DFT results

Y2ScInN4 (#25), uniaxially strained by -1.2% along [001] / PBEsol on HSE06 bands+SOC / directionally averaged electron mobility at 300 K 223.8 cm² V⁻¹ s⁻¹ / longitudinal electron mobility (parallel to stress, 300 K) 323.2 cm² V⁻¹ s⁻¹ / μn (⊥ stress, avg., 300 K) 174.2 cm² V⁻¹ s⁻¹
BaInP (#156) / PBEsol on HSE06 bands+SOC / directionally averaged electron mobility at 300 K 322.1 cm² V⁻¹ s⁻¹ / basal-plane component of the electron mobility tensor at 300 K 265.7 cm² V⁻¹ s⁻¹ / 300 K electron mobility along the crystallographic c-axis 434.8 cm² V⁻¹ s⁻¹ / μp at 300 K (isotropic average) 242.3 cm² V⁻¹ s⁻¹ / hole mobility perpendicular to the c axis at 300 K 127.9 cm² V⁻¹ s⁻¹ / hole mobility μh along [001] at 300 K 471.3 cm² V⁻¹ s⁻¹
CdAlSbSe (#160), -2.4% isotropic strain within the (0001) plane / PBEsol on HSE06 bands+SOC / directionally averaged electron mobility at 300 K 1154 cm² V⁻¹ s⁻¹ / 300 K electron mobility averaged within the strain plane 1033 cm² V⁻¹ s⁻¹ / electron drift mobility at 300 K, perpendicular to the strain plane 1396 cm² V⁻¹ s⁻¹ / μp at 300 K (isotropic average) 289.7 cm² V⁻¹ s⁻¹ / mean μp within the strained plane at T = 300 K 404.0 cm² V⁻¹ s⁻¹ / component of the hole mobility tensor normal to the strained plane at 300 K 60.96 cm² V⁻¹ s⁻¹
B2PN (P-4m2) / PBEsol on HSE06 bands+SOC (remark: doubtful) / directionally averaged electron mobility at 300 K 685.7 cm² V⁻¹ s⁻¹ / basal-plane component of the electron mobility tensor at 300 K 844.8 cm² V⁻¹ s⁻¹ / 300 K electron mobility along the crystallographic c-axis 367.6 cm² V⁻¹ s⁻¹ / μp at 300 K (isotropic average) 474.7 cm² V⁻¹ s⁻¹ / hole mobility perpendicular to the c axis at 300 K 483.0 cm² V⁻¹ s⁻¹ / hole mobility μh along [001] at 300 K 458.2 cm² V⁻¹ s⁻¹
ordered Mg0.75Zn0.25O (#156), uniaxially strained by -2% along [0001] / PBEsol on HSE06 bands+SOC / directionally averaged electron mobility at 300 K 177.3 cm² V⁻¹ s⁻¹ / longitudinal electron mobility (parallel to stress, 300 K) 124.4 cm² V⁻¹ s⁻¹ / μn (⊥ stress, avg., 300 K) 203.7 cm² V⁻¹ s⁻¹
MgO, +1.2% isotropic strain within the (110) plane / PBEsol on HSE06 bands+SOC / directionally averaged electron mobility at 300 K 296.6 cm² V⁻¹ s⁻¹ / 300 K electron mobility averaged within the strain plane 297.0 cm² V⁻¹ s⁻¹ / electron drift mobility at 300 K, perpendicular to the strain plane 295.8 cm² V⁻¹ s⁻¹ [lab value: unstrained MgO (rocksalt, Fm-3m): electron mobility = 10 cm²/(V s) (300 K, Hall mobility)]
AlScIn2N4 (#8) / PBEsol on HSE06 bands+SOC / directionally averaged electron mobility at 300 K 778.0 cm² V⁻¹ s⁻¹ / μp at 300 K (isotropic average) 64.63 cm² V⁻¹ s⁻¹
In2GaAlN4 (#156) / PBEsol on HSE06 bands+SOC / directionally averaged electron mobility at 300 K 1214 cm² V⁻¹ s⁻¹ / basal-plane component of the electron mobility tensor at 300 K 1230 cm² V⁻¹ s⁻¹ / 300 K electron mobility along the crystallographic c-axis 1182 cm² V⁻¹ s⁻¹ / μp at 300 K (isotropic average) 36.16 cm² V⁻¹ s⁻¹ / hole mobility perpendicular to the c axis at 300 K 53.03 cm² V⁻¹ s⁻¹ / hole mobility μh along [001] at 300 K 2.442 cm² V⁻¹ s⁻¹
BeZnSe2 (#115), uniaxially strained by +1% along [001] / PBEsol on HSE06 bands+SOC / directionally averaged electron mobility at 300 K 409.4 cm² V⁻¹ s⁻¹ / longitudinal electron mobility (parallel to stress, 300 K) 340.5 cm² V⁻¹ s⁻¹ / μn (⊥ stress, avg., 300 K) 443.8 cm² V⁻¹ s⁻¹ / μp at 300 K (isotropic average) 128.3 cm² V⁻¹ s⁻¹ / longitudinal hole mobility μh (along the stress, T = 300 K) 105.3 cm² V⁻¹ s⁻¹ / mean hole mobility transverse to the applied stress at 300 K 139.9 cm² V⁻¹ s⁻¹
InAlB2N4 (Pm) / PBEsol on HSE06 bands+SOC / directionally averaged electron mobility at 300 K 131.9 cm² V⁻¹ s⁻¹ / longitudinal electron mobility (parallel to stress, 300 K) 168.7 cm² V⁻¹ s⁻¹ / μn (⊥ stress, avg., 300 K) 113.5 cm² V⁻¹ s⁻¹
SnSi5 (I-4m2), +3% uniaxial strain along [001] / PBEsol on HSE06 bands+SOC (remark: doubtful) / directionally averaged electron mobility at 300 K 1275 cm² V⁻¹ s⁻¹ / longitudinal electron mobility (parallel to stress, 300 K) 1743 cm² V⁻¹ s⁻¹ / μn (⊥ stress, avg., 300 K) 1041 cm² V⁻¹ s⁻¹ / longitudinal hole mobility μh (along the stress, T = 300 K) 4210 cm² V⁻¹ s⁻¹
BeTe (#216), uniaxially strained by -0.75% along [001] / PBEsol on HSE06 bands+SOC / directionally averaged electron mobility at 300 K 416.6 cm² V⁻¹ s⁻¹ / longitudinal electron mobility (parallel to stress, 300 K) 153.6 cm² V⁻¹ s⁻¹ / μn (⊥ stress, avg., 300 K) 548.0 cm² V⁻¹ s⁻¹ / μp at 300 K (isotropic average) 528.8 cm² V⁻¹ s⁻¹ / longitudinal hole mobility μh (along the stress, T = 300 K) 550.4 cm² V⁻¹ s⁻¹ / mean hole mobility transverse to the applied stress at 300 K 517.9 cm² V⁻¹ s⁻¹ [lab value: unstrained BeTe (zincblende, F-43m): hole mobility = 20 cm²/(V s) (298 K)]
LiHfRhSn (#216) / PBEsol on HSE06 bands+SOC / directionally averaged electron mobility at 300 K 12.79 cm² V⁻¹ s⁻¹ / μp at 300 K (isotropic average) 88.34 cm² V⁻¹ s⁻¹
HfS3 (#11), uniaxially strained by -1.5% along [010] / PBEsol on HSE06 bands+SOC / directionally averaged electron mobility at 300 K 72.71 cm² V⁻¹ s⁻¹ / longitudinal electron mobility (parallel to stress, 300 K) 133.3 cm² V⁻¹ s⁻¹ / μn (⊥ stress, avg., 300 K) 42.40 cm² V⁻¹ s⁻¹ / μp at 300 K (isotropic average) 38.12 cm² V⁻¹ s⁻¹ / longitudinal hole mobility μh (along the stress, T = 300 K) 81.48 cm² V⁻¹ s⁻¹ / mean hole mobility transverse to the applied stress at 300 K 16.44 cm² V⁻¹ s⁻¹
AuRhO2 (#194) / PBEsol on HSE06 bands+SOC / directionally averaged electron mobility at 300 K 121.0 cm² V⁻¹ s⁻¹ / basal-plane component of the electron mobility tensor at 300 K 105.2 cm² V⁻¹ s⁻¹ / 300 K electron mobility along the crystallographic c-axis 152.7 cm² V⁻¹ s⁻¹
Hf3N4 (#12) / PBEsol on HSE06 bands+SOC / directionally averaged electron mobility at 300 K 101.9 cm² V⁻¹ s⁻¹ / μp at 300 K (isotropic average) 72.73 cm² V⁻¹ s⁻¹
ordered Ga0.5Al0.5N (#129), -0.8% isotropic strain within the (001) plane / PBEsol on HSE06 bands+SOC / directionally averaged electron mobility at 300 K 482.0 cm² V⁻¹ s⁻¹ / 300 K electron mobility averaged within the strain plane 488.3 cm² V⁻¹ s⁻¹ / electron drift mobility at 300 K, perpendicular to the strain plane 469.4 cm² V⁻¹ s⁻¹ [lab value: Ga0.5Al0.5N (alloy, P63mc): electron mobility = 33.6 cm²/(V s) (film, doped, 1.4e+18 carriers per cm³, 295 K, Hall mobility, van der Pauw Hall effect)]
AlBNAs (#38) / PBEsol on HSE06 bands+SOC / directionally averaged electron mobility at 300 K 147.8 cm² V⁻¹ s⁻¹ / μp at 300 K (isotropic average) 100.4 cm² V⁻¹ s⁻¹
InGaAl2P4 (#111), uniaxially strained by +1.6% along [001] / PBEsol on HSE06 bands+SOC / directionally averaged electron mobility at 300 K 224.6 cm² V⁻¹ s⁻¹ / longitudinal electron mobility (parallel to stress, 300 K) 264.9 cm² V⁻¹ s⁻¹ / μn (⊥ stress, avg., 300 K) 204.5 cm² V⁻¹ s⁻¹ / μp at 300 K (isotropic average) 169.9 cm² V⁻¹ s⁻¹ / longitudinal hole mobility μh (along the stress, T = 300 K) 155.9 cm² V⁻¹ s⁻¹ / mean hole mobility transverse to the applied stress at 300 K 176.9 cm² V⁻¹ s⁻¹
MgZrN2 (#166) / PBEsol on HSE06 bands+SOC / directionally averaged electron mobility at 300 K 277.7 cm² V⁻¹ s⁻¹ / basal-plane component of the electron mobility tensor at 300 K 282.6 cm² V⁻¹ s⁻¹ / 300 K electron mobility along the crystallographic c-axis 267.8 cm² V⁻¹ s⁻¹
AlB3N4 (#115), +3.6% isotropic strain within the (001) plane / PBEsol on HSE06 bands+SOC / directionally averaged electron mobility at 300 K 544.3 cm² V⁻¹ s⁻¹ / 300 K electron mobility averaged within the strain plane 629.0 cm² V⁻¹ s⁻¹ / electron drift mobility at 300 K, perpendicular to the strain plane 374.8 cm² V⁻¹ s⁻¹ / μp at 300 K (isotropic average) 82.39 cm² V⁻¹ s⁻¹ / mean μp within the strained plane at T = 300 K 69.48 cm² V⁻¹ s⁻¹ / component of the hole mobility tensor normal to the strained plane at 300 K 108.2 cm² V⁻¹ s⁻¹
Sc2S2Te (#71) / PBEsol on HSE06 bands+SOC / directionally averaged electron mobility at 300 K 56.14 cm² V⁻¹ s⁻¹ / 300 K electron mobility averaged within the strain plane 63.61 cm² V⁻¹ s⁻¹ / electron drift mobility at 300 K, perpendicular to the strain plane 41.19 cm² V⁻¹ s⁻¹ / μp at 300 K (isotropic average) 148.2 cm² V⁻¹ s⁻¹ / mean μp within the strained plane at T = 300 K 90.45 cm² V⁻¹ s⁻¹ / component of the hole mobility tensor normal to the strained plane at 300 K 263.7 cm² V⁻¹ s⁻¹
Sc2InAlN4 (#65), -3% isotropic strain within the (100) plane / PBEsol on HSE06 bands+SOC / directionally averaged electron mobility at 300 K 335.3 cm² V⁻¹ s⁻¹ / electron drift mobility at 300 K, perpendicular to the strain plane 491.0 cm² V⁻¹ s⁻¹ / μp at 300 K (isotropic average) 310.4 cm² V⁻¹ s⁻¹ / mean μp within the strained plane at T = 300 K 347.8 cm² V⁻¹ s⁻¹ / component of the hole mobility tensor normal to the strained plane at 300 K 235.5 cm² V⁻¹ s⁻¹
HfSH2 (#107) / PBEsol on HSE06 bands+SOC / directionally averaged electron mobility at 300 K 156.9 cm² V⁻¹ s⁻¹ / basal-plane component of the electron mobility tensor at 300 K 144.7 cm² V⁻¹ s⁻¹ / 300 K electron mobility along the crystallographic c-axis 181.4 cm² V⁻¹ s⁻¹ / μp at 300 K (isotropic average) 330.8 cm² V⁻¹ s⁻¹ / hole mobility perpendicular to the c axis at 300 K 220.7 cm² V⁻¹ s⁻¹ / hole mobility μh along [001] at 300 K 551.0 cm² V⁻¹ s⁻¹
Al2BAs3 (#119), P = 4 GPa / PBEsol on HSE06 bands+SOC / directionally averaged electron mobility at 300 K 466.4 cm² V⁻¹ s⁻¹ / basal-plane component of the electron mobility tensor at 300 K 617.6 cm² V⁻¹ s⁻¹ / 300 K electron mobility along the crystallographic c-axis 164.0 cm² V⁻¹ s⁻¹ / μp at 300 K (isotropic average) 736.0 cm² V⁻¹ s⁻¹ / hole mobility perpendicular to the c axis at 300 K 794.6 cm² V⁻¹ s⁻¹ / hole mobility μh along [001] at 300 K 618.7 cm² V⁻¹ s⁻¹
RbYTe2 (#160) / PBEsol on HSE06 bands+SOC / directionally averaged electron mobility at 300 K 24.78 cm² V⁻¹ s⁻¹ / basal-plane component of the electron mobility tensor at 300 K 30.45 cm² V⁻¹ s⁻¹ / 300 K electron mobility along the crystallographic c-axis 13.44 cm² V⁻¹ s⁻¹ / μp at 300 K (isotropic average) 35.83 cm² V⁻¹ s⁻¹ / hole mobility perpendicular to the c axis at 300 K 53.44 cm² V⁻¹ s⁻¹ / hole mobility μh along [001] at 300 K 0.615 cm² V⁻¹ s⁻¹
InGa2N3 (#119) / PBEsol on HSE06 bands+SOC / directionally averaged electron mobility at 300 K 2314 cm² V⁻¹ s⁻¹ / basal-plane component of the electron mobility tensor at 300 K 2285 cm² V⁻¹ s⁻¹ / 300 K electron mobility along the crystallographic c-axis 2372 cm² V⁻¹ s⁻¹ / longitudinal electron mobility (parallel to stress, 300 K) 2372 cm² V⁻¹ s⁻¹ / μn (⊥ stress, avg., 300 K) 2285 cm² V⁻¹ s⁻¹ / μp at 300 K (isotropic average) 108.2 cm² V⁻¹ s⁻¹ [lab value: InGa2N3 (alloy, P63mc): electron mobility = 65 cm²/(V s) (film, doped, 300 nm, 1.7e+19 carriers per cm³, along c, 295 K, Hall mobility, mid-infrared optical Hall effect), electron mobility = 30 cm²/(V s) (film, doped, 300 nm, 1.7e+19 carriers per cm³, in the basal plane, 295 K, Hall mobility, mid-infrared optical Hall effect)]
ScIn2YN4 (#12) / PBEsol on HSE06 bands+SOC / directionally averaged electron mobility at 300 K 730.3 cm² V⁻¹ s⁻¹ / μp at 300 K (isotropic average) 80.28 cm² V⁻¹ s⁻¹
KAgTe (#187) / PBEsol on HSE06 bands+SOC / directionally averaged electron mobility at 300 K 475.0 cm² V⁻¹ s⁻¹ / basal-plane component of the electron mobility tensor at 300 K 627.9 cm² V⁻¹ s⁻¹ / 300 K electron mobility along the crystallographic c-axis 169.2 cm² V⁻¹ s⁻¹ / μp at 300 K (isotropic average) 103.7 cm² V⁻¹ s⁻¹ / hole mobility perpendicular to the c axis at 300 K 147.2 cm² V⁻¹ s⁻¹ / hole mobility μh along [001] at 300 K 16.59 cm² V⁻¹ s⁻¹
ScAgTe2 (#160) / PBEsol on HSE06 bands+SOC / directionally averaged electron mobility at 300 K 51.23 cm² V⁻¹ s⁻¹ / basal-plane component of the electron mobility tensor at 300 K 53.85 cm² V⁻¹ s⁻¹ / 300 K electron mobility along the crystallographic c-axis 45.99 cm² V⁻¹ s⁻¹ / μp at 300 K (isotropic average) 276.1 cm² V⁻¹ s⁻¹ / hole mobility perpendicular to the c axis at 300 K 322.5 cm² V⁻¹ s⁻¹ / hole mobility μh along [001] at 300 K 183.3 cm² V⁻¹ s⁻¹
ordered Si0.5Ge0.5 (#187), P = 1.5 GPa / PBEsol on HSE06 bands+SOC (remark: doubtful) / directionally averaged electron mobility at 300 K 225.9 cm² V⁻¹ s⁻¹ / basal-plane component of the electron mobility tensor at 300 K 253.6 cm² V⁻¹ s⁻¹ / 300 K electron mobility along the crystallographic c-axis 170.6 cm² V⁻¹ s⁻¹ / μp at 300 K (isotropic average) 5241 cm² V⁻¹ s⁻¹ / hole mobility perpendicular to the c axis at 300 K 6719 cm² V⁻¹ s⁻¹
K2NaAs (#216) / PBEsol on HSE06 bands+SOC / directionally averaged electron mobility at 300 K 265.2 cm² V⁻¹ s⁻¹